{"compound": "NaLaCrRuO6", "space_group": "P21, #4", "method": "r2SCAN+U", "E_AFM − EFM at the same geometry [meV per magnetic atom]": -243.9, "change in E_AFM − EFM per 1% volume expansion [meV per magnetic atom]": 8.57, "volume change on going from antiparallel to parallel spin order [%]": 1.37, "FM/AFM ratio of local magnetic moment magnitudes": 1.08}
{"compound": "Co2PdPt", "space_group": "I-4", "method": "DFT (r2SCAN)", "magnetization M [Bohr magnetons per atom]": 1.15}
{"compound": "NbNi2Be", "space_group": "R-3m", "method": "DFT (r2SCAN)", "calculated E_gap [eV]": 0.00}
{"compound": "Hg2PdI6", "space_group": "P-1, #2", "method": "vdW-DF3-opt2", "formation energy [eV/atom]": -0.20}
{"compound": "PbSn2F6", "space_group": "P1, #1", "method": "r2SCAN+rVV10", "density [g cm⁻³]": 5.99, "cohesion energy [eV/atom]": 4.18}
{"compound": "GaSbO4", "space_group": "I41md, #109", "measured": "GaSbO4 (tetragonal, P42/mnm): density = 6.57 g/cm³ (powder, from lattice parameters, X-ray density)", "method": "HSEsol", "calculated Eg (direct) [eV]": 3.09, "calculated Eg (with SOC) [eV]": 3.10, "density [g cm⁻³]": 6.74, "decomposition energy ΔEd (compound minus competing phases) [meV per atom]": -108}
{"compound": "PbGeS3", "space_group": "P21/c", "measured": "density = 5.05 g/cm³ (monoclinic)", "method": "DFT (PBE)", "density [g cm⁻³]": 4.56, "decomposition energy ΔEd (compound minus competing phases) [meV per atom]": -6, "cohesion energy [eV/atom]": 3.61}
{"compound": "(CH4N2)(C2N2S4)", "space_group": "P1, #1", "system": "window: 50 500", "method": "r2SCAN+D4", "frequency of the most intense IR-active phonon from 50 to 500 cm⁻¹ [1/cm]": 196, "IR intensity of the strongest mode between 50 and 500 cm⁻¹ [km/mol per formula unit]": 178, "ΣI_IR/V (50–500 cm⁻¹) [km/mol per Å³]": 4.29, "strength of the most intense infrared absorption line from 50 to 500 cm⁻¹, normalised to the whole-spectrum total [%]": 3, "ω_max(Γ) without LO-TO splitting [1/cm]": 3615}
{"compound": "GdTe2", "space_group": "P4/nmm", "method": "DFT (r2SCAN)", "density [g cm⁻³]": 7.66, "cohesion energy [eV/atom]": 4.22, "D(EF) [per eV per atom]": 0.18}
{"compound": "NiMn2F6", "space_group": "P42/mnm, #136", "system": "transition: Néel", "method": "r2SCAN+U fit to orders, Monte Carlo", "Néel temperature from energy mapping [K]": 63}
{"compound": "LiCoF4", "space_group": "P21/c, #14", "measured": "ordered moment = 3.62 μB (for Co, 2 K, neutron powder diffraction)", "method": "DFT (r2SCAN)", "maximum local magnetic moment [μB]": 3.02, "saturation magnetization [T]": 0.00, "energy gain of the FM state over the most stable alternative spin configuration [meV per magnetic atom]": -70}
{"compound": "Au2P5", "space_group": "C2/m, #12", "method": "hybrid DFT (HSE06)", "calculated Eg (direct) [eV]": 1.03}
{"compound": "K3Sc3Zr2O10", "space_group": "Ama2, #40", "method": "r2SCAN+rVV10", "magnetization M [Bohr magnetons per atom]": 0.00}
{"compound": "Fr2Se2", "space_group": "P-62m, #189", "method": "hybrid DFT (HSE06)", "calculated E_gap [eV]": 1.78}
{"compound": "BaSrI3", "space_group": "Cmc21, #36", "method": "hybrid DFT (HSE06)", "calculated Eg (direct) [eV]": 0.94}
{"compound": "LiGaSi2O6", "space_group": "Aea2, #41", "method": "hybrid DFT (HSE06)", "calculated E_gap [eV]": 6.33}